First-principles data

When AgAlTe2 in No. 122 (at a pressure of 4.5 GPa) is calculated with DD-r2SCANH, the calculated lowest direct bandgap is 2.627 eV. Experiment gives AgAlTe2 (I-42d) at ambient pressure a band gap of 2.3 eV.
When C5H4F2OS2 in No. 15 is calculated with DD-r2SCANH+SOC, the calculated lowest direct bandgap is 6.374 eV.
When Cu3N in Pm-3m is calculated with WC (remark: doubtful: the gap is so narrow that the bands may be crossed or inverted), the calculated lowest direct bandgap is 0.640 eV. Measurements on Cu3N (Pm-3m) find a smallest direct gap of 1.9 eV (direct Tauc gap, N-rich film sputtered in N2+Ar at 5.0 Pa, surface oxidised, transmission).
When C18H12F4 in P-1 is calculated with HSE06+D3(BJ), the calculated lowest direct bandgap is 2.315 eV.